## Sr₂AsI (space group R3̄m)
DD-PBE0+SOC results
calculated minimum direct energy gap: 2.670 eV

## CsAuSe (space group Cmcm)
vdW-DF-C09 results
volume per atom: 32.2 Å3/atom
experimental value: volume = 35.34 Å³/atom (diffraction)

## Li₃AgCl₄ (space group I4̄2m)
PBEsol results
G_H: 6.58 GPa
VRH-averaged elastic modulus E: 18.28 GPa
elastic tensor component C11: 32.66 GPa
elastic tensor component C12: 25.37 GPa
elastic tensor component C13: 24.83 GPa

## ZrTeH₂ (space group R3m)
r²SCAN results
volume per atom: 14.2 Å3/atom

## Y₂MnCo₂ (space group Immm)
HSE06 results
calculated E_gap: 0.00 eV

## Sc₂RuIn (space group P4/mmm), at 1 GPa
PET-OMAD-S (machine-learned potential) results
remark: without LO-TO splitting
highest phonon wavenumber at q = 0 (without LO–TO splitting): 297 cm-1

## Cs₂GeF₂Cl₄ (space group I4/mmm), +1% (001) biaxial strain
PBEsol results
one-third of the trace of the high-frequency dielectric tensor: 2.593
static refractive index n(0) averaged over directions: 1.610
Δn (n_e − n_o): -0.064

## WZ indium phosphide, -1.6% [112̄0] uniaxial strain
Vashishta (force field) results
lowest q = 0 optical phonon frequency ν_opt (minus sign if imaginary): 71.01 cm-1